ZrTiSi2 (space group P21/m), +0.5% (010) biaxial strain by MACE-MPA-0 (machine-learned potential) → volume 16.4 Å³ per atom
Mo3Ru3Al5 (space group Cm), -2.4% (001) biaxial strain by DFT (LDA) → volume 13.9 Å³ per atom
AgPbAs (space group P42/mmc), at 1.5 GPa by SevenNet-l3i5 (machine-learned potential) → volume 28.1 Å³ per atom
WVMo2Te8 (space group P3m1) by rev-vdW-DF2 → volume 25.3 Å³ per atom
InS (space group Pnma) by DFT-PBEsol → volume 22.8 Å³ per atom; vs experimental value: volume = 23.28 Å³/atom (diffraction)
Pd3Bi2S2 (space group R-3m) by DFT-PBEsol → volume 20.2 Å³ per atom
CdHgSSe (space group R3m) by DFT-PBE → volume 28.3 Å³ per atom
NiAl2 (space group Fm-3m) by MS2 → volume 14.9 Å³ per atom
Mn2SnTiO6 (space group R3) by SevenNet-0 (machine-learned potential) → volume 11.9 Å³ per atom
VNb2CN2 (space group P-6m2) by MACE-MPA-0 (machine-learned potential) → volume 10.4 Å³ per atom
PdFePt2Ni4 (space group Pmmm) by DFT (LDA) → volume 12.0 Å³ per atom
TaNbN2 (space group P-6m2) by DFT-PBEsol → volume 10.7 Å³ per atom